Na-Bi compound NaBi in P4/mmm, tetragonal
functional: DFT-PBEsol
remark: without LO-TO splitting
top zone-centre optical mode: 161 cm^-1

L21-TiNi2Al
functional: DFT-PBEsol
remark: without LO-TO splitting
top zone-centre optical mode: 328 cm^-1

rock-salt SrS in Fm-3m
functional: DFT-PBEsol
remark: without LO-TO splitting
top zone-centre optical mode: 186 cm^-1
experiment: zone-centre TO phonon = 194 cm⁻¹ (NaCl type)

scandium indium yttrium nitride (Sc2InYN4) in Cmmm, orthorhombic
functional: DFT-PBEsol
remark: without LO-TO splitting
top zone-centre optical mode: 623 cm^-1

yttrium dialuminide (YAl2) in Fd-3m, cubic
functional: DFT-PBE
remark: without LO-TO splitting
top zone-centre optical mode: 383 cm^-1

InBSbP in P3m1, trigonal
functional: PET-OMAD-S (machine-learned potential)
remark: without LO-TO splitting
top zone-centre optical mode: 792 cm^-1

zincblende aluminum phosphide in F-43m, cubic
functional: DFT-PBEsol
remark: without LO-TO splitting
top zone-centre optical mode: 434 cm^-1
experiment: zone-centre TO phonon = 54.5 meV (zincblende)

indium(I) iodide (InI) in Cmcm, orthorhombic, under an applied pressure of 2 GPa
functional: DFT-PBEsol
remark: without LO-TO splitting
top zone-centre optical mode: 105 cm^-1

cubic antiperovskite potassium auride oxide, under an applied pressure of 4.5 GPa
functional: DFT-PBEsol
remark: without LO-TO splitting
top zone-centre optical mode: 332 cm^-1

titanium vanadium boride (TiVB2) in P4/mmm, tetragonal
functional: DFT-PBEsol
remark: without LO-TO splitting
top zone-centre optical mode: 691 cm^-1

fluorite-type ScH2 in Fm-3m
functional: PET-OMAD-S (machine-learned potential)
remark: without LO-TO splitting
top zone-centre optical mode: 1194 cm^-1

Ta-W compound TaW2 in I4/mmm, tetragonal
functional: DFT-PBEsol
remark: without LO-TO splitting
top zone-centre optical mode: 211 cm^-1

delafossite copper gallium oxide, (0001) plane strained biaxially by -1%
functional: DFT-PBEsol
remark: without LO-TO splitting
top zone-centre optical mode: 710 cm^-1
experiment: unstrained CuGaO2 (rhombohedral delafossite, R-3m): highest zone-centre phonon = 729 cm⁻¹ (Raman spectroscopy)

KYO2 in R-3m
functional: DFT-PBEsol
remark: without LO-TO splitting
top zone-centre optical mode: 470 cm^-1

omeiite (OsAs2) in Pnnm, orthorhombic
functional: DFT-PBEsol
remark: without LO-TO splitting
top zone-centre optical mode: 324 cm^-1

hcp rhenium, (10-10) plane strained biaxially by +3%, remaining dimensions unchanged
functional: EAM (force field)
remark: without LO-TO splitting
top zone-centre optical mode: 226 cm^-1

vacancy-ordered double perovskite cesium hexachlorostannate in Fm-3m, cubic, under an applied pressure of 1.5 GPa
functional: DFT-PBEsol
remark: without LO-TO splitting
top zone-centre optical mode: 300 cm^-1
experiment: Cs2SnCl6 (vacancy-ordered double perovskite, Fm-3m) at ambient pressure: highest zone-centre phonon = 308 cm⁻¹ (powder, Raman spectroscopy)

cristobalite-type BPO4 in I-4
functional: DFT-PBEsol
remark: without LO-TO splitting
top zone-centre optical mode: 1098 cm^-1

TaSiC2 in P-4m2, tetragonal
functional: PET-OMAD-S (machine-learned potential)
remark: without LO-TO splitting
top zone-centre optical mode: 780 cm^-1

lithium zinc germanide (Li2ZnGe) in F-43m, cubic
functional: DFT-PBEsol
remark: without LO-TO splitting
top zone-centre optical mode: 376 cm^-1

half-Heusler TaFeSb
functional: WC
remark: without LO-TO splitting
top zone-centre optical mode: 277 cm^-1

W-Ta-Al compound WTaAl2 in P4/mmm, tetragonal
functional: DFT (LDA)
remark: without LO-TO splitting
top zone-centre optical mode: 332 cm^-1

beryllium zinc sulfide (BeZnS2) in R3m, rhombohedral, ε_[0001] = +1.5%, uniaxial
functional: DFT-PBEsol
remark: without LO-TO splitting
top zone-centre optical mode: 560 cm^-1

cubic zirconium nitride
functional: DFT-PBEsol
remark: without LO-TO splitting
top zone-centre optical mode: 502 cm^-1